crystal  space group  system  theory  result  observed
α-silicon nitride  -  +1.8% shear strain between [0001] and [11-20]  hybrid DFT (HSE06)  calculated smallest direct gap 6.200 eV; energy relative to the unstrained cell 1.450 meV/atom; shear stress 2.472 GPa  unstrained Si3N4 (P31c): optical gap 5.6 eV (powder, diffuse reflectance edge)
Hg2MgZn3S6  Pm, #6  -  PBE0-1/3  calculated smallest direct gap 3.109 eV  -
Al5NPAs3  Imm2, #44  -  DFT (PBEsol)  calculated smallest direct gap 0.970 eV  -
HfTiZrS3Se3  R3  -  HSE06+D3(BJ)  calculated smallest direct gap 1.558 eV  -